Computed values

| Crystal | Symmetry | Case | measured | Theory | V/N [Å³/atom] |
|---|---|---|---|---|---|
| Cu0.9Ag0.1GaTe2 | I-42d, tetragonal | disordered solid solution | - | r2SCAN+rVV10 | 27.2 |
| AlSb0.927N0.073 | F-43m, cubic | disordered solid solution | - | r2SCAN+rVV10 | 27.2 |
| Sr0.083Ca0.917Ta2O6 | Pnma, orthorhombic | disordered solid solution | - | DFT-r2SCAN | 12.5 |
| gallium selenide | C2/m, monoclinic | - | GaSe (P63/mmc): volume 24.13 Å³/atom (diffraction) | r2SCAN+rVV10 | 24.7 |
| Sc5SiSe5 | C2/m, monoclinic | - | - | DFT-r2SCAN | 22.0 |
| rutile titanium dioxide | P42/mnm, tetragonal | - | volume 10.41 Å³/atom (diffraction) | DFT-r2SCAN | 10.4 |
| Cu2Cd0.5Mn0.5SnS4 | I-42m | random alloy | - | DFT-r2SCAN | 20.7 |
| Mn0.5Fe0.5Sn2 | I4/mcm, tetragonal | disordered solid solution | - | DFT-r2SCAN | 20.2 |